DFT results

Compound & Symmetry & Functional & V/N [Å3/atom] & measured \\
\hline
Ba$_4$Sr$_5$ & I4/mmm, no. 139 & r²SCAN & 61.9 & - \\
As$_2$CaCu$_6$ & P4/mmm, no. 123 & r²SCAN & 15.2 & - \\
H$_6$O$_6$Rb$_3$Sc & R$\bar{3}$c, no. 167 & r²SCAN & 13.3 & - \\
matlockite-type BrCeO & - & r2SCAN+rVV10 & 20.7 & - \\
B$_4$Ca$_2$CoRh$_4$ & Fmmm, no. 69 & r²SCAN & 12.9 & - \\
N$_5$NbSr$_5$ & Pbcm, no. 57 & r²SCAN & 19.1 & volume 19.22 Å³/atom (diffraction) \\
Ag$_{10}$In$_3$ & P6$_3$/m, no. 176 & r²SCAN & 18.2 & - \\
In$_2$Na$_2$STe$_3$ & C2, no. 5 & r2SCAN+rVV10 & 33.8 & - \\